First-principles data

As measured, Mn1 O4 Pb2 (P-421c) has a volume of 14.98 Å³/atom (diffraction).
Task: estimate the AM05 result for Mn1 O4 Pb2 (#114).
Answer: volume 15.1 Å³/atom

Experimentally, Pb3 Zr5 (P63/mcm) has a volume of 23.04 Å³/atom (diffraction).
Task: estimate the r²SCAN0 result for Pb3 Zr5 (#193).
Answer: volume 23.2 Å³/atom

Q: What does PBE0 give for Ti2GeC MAX phase (#194)?
A: The volume is 13.1 Å³/atom.

Experiment gives Na2Mg(CO3)2 (R-3) a volume of 10.54 Å³/atom (diffraction).
Task: estimate the PBE+D3 result for eitelite Na2Mg(CO3)2.
Answer: volume 10.5 Å³/atom

In experiments on Ir2 Nd1 (Fd-3m), the volume is 18.33 Å³/atom (diffraction).
Task: estimate the B3LYP result for Ir2 Nd1 (#227).
Answer: volume 19.3 Å³/atom

Measurements on LiAlSi2O6 (C2/c) find a volume of 9.71 Å³/atom (293 K, diffraction).
Q: What does HSEsol give for spodumene (LiAlSi2O6)?
A: The volume is 9.6 Å³/atom.

Experiment gives CaMgSi (Pnma) a volume of 22.93 Å³/atom (296 K, diffraction).
Q: What does DFT-PBEsol give for CaMgSi (Pnma)?
A: The volume is 22.3 Å³/atom.

In experiments on FeTe (P63/mmc), the volume is 17.67 Å³/atom (diffraction).
Q: What does r²SCANh give for tetragonal iron telluride?
A: The volume is 27.5 Å³/atom.

As measured, ZnF2 (P42/mnm) has a volume of 11.55 Å³/atom (diffraction).
Q: What does optB88-vdW give for rutile zinc fluoride (#136)?
A: The volume is 11.9 Å³/atom.

Measurements on K2SiO3 (P21/c) find a volume of 16.80 Å³/atom (diffraction).
Q: What does DFT-PBE give for potassium metasilicate (#14) (remark: it relaxed far from the starting structure)?
A: The volume is 17.8 Å³/atom.

Experimentally, MgMoO4 (C2/m) has a volume of 13.23 Å³/atom (293 K, diffraction).
Task: estimate the RPBE result for wolframite-type MgMoO4 (P2/c).
Answer: volume 11.6 Å³/atom

In experiments on B3 Cd4 Lu1 O10 (Cm), the volume is 11.77 Å³/atom (293 K, diffraction).
Q: What does MS2 give for B3 Cd4 Lu1 O10 (#8)?
A: The volume is 11.7 Å³/atom.

As measured, Ge1 P4 Rb4 Se12 (Pca21) has a volume of 30.18 Å³/atom (293 K, diffraction).
Task: estimate the DFT-PBE result for Ge1 P4 Rb4 Se12 (#29).
Answer: volume 33.5 Å³/atom

In the lab, MnCO3 (R-3c) shows a volume of 10.32 Å³/atom (diffraction).
Task: estimate the r²SCAN+rVV10 result for rhodochrosite (manganese carbonate).
Answer: volume 10.1 Å³/atom

Measurements on Cl1 In1 S4 Sb2 (C2/m) find a volume of 24.32 Å³/atom (293 K, diffraction).
Task: estimate the DFT-HSE06 result for Cl1 In1 S4 Sb2 (#12).
Answer: volume 25.6 Å³/atom

Experiment gives Cl5 Hg7 In1 S6 (P-1) a volume of 25.02 Å³/atom (293 K, diffraction).
Q: What does vdW-DF3-opt2 give for Cl5 Hg7 In1 S6 (#2)?
A: The volume is 25.5 Å³/atom.

As measured, GaBO3 (R-3c) has a volume of 8.53 Å³/atom (100 K, diffraction).
Q: What does r²SCAN+D3 give for calcite-type gallium borate?
A: The volume is 8.5 Å³/atom.

Experiment gives Ce1 Cu2 Si2 (I4/mmm) a volume of 16.59 Å³/atom (198 K, diffraction).
Q: What does DFT-PBEsol give for Ce1 Cu2 Si2 (#139)?
A: The volume is 15.8 Å³/atom.

Measurements on CuAl2O4 (Fd-3m) find a volume of 9.33 Å³/atom (diffraction).
Task: estimate the AM05 result for CuAl2O4 (Fd-3m).
Answer: volume 9.4 Å³/atom

As measured, YbPO4 (I41/amd) has a volume of 11.52 Å³/atom (diffraction).
Task: estimate the r²SCANh result for ytterbium phosphate (#141).
Answer: volume 11.5 Å³/atom

When Cs2AgVS4 (Fddd) is measured, the volume is 30.87 Å³/atom (diffraction).
Task: estimate the PBE+D3 result for Cs2AgVS4 (Fddd).
Answer: volume 30.3 Å³/atom

Measurements on CaC2 (P-1) find a volume of 16.32 Å³/atom (diffraction).
Task: estimate the rVV10 result for calcium carbide (#139).
Answer: volume 15.9 Å³/atom

Experimentally, KTiO(AsO4) (Pna21) has a volume of 14.57 Å³/atom (diffraction).
Task: estimate the r²SCAN+rVV10 result for KTP-type potassium titanyl arsenate.
Answer: volume 14.4 Å³/atom

Experiment gives InAs (F-43m) a volume of 27.79 Å³/atom (diffraction).
Q: What does MACE-MPA-0 (a learned potential that was trained on PBE), at its own relaxed structure and not DFT's give for zinc-blende InAs (F-43m)?
A: The volume is 29.7 Å³/atom.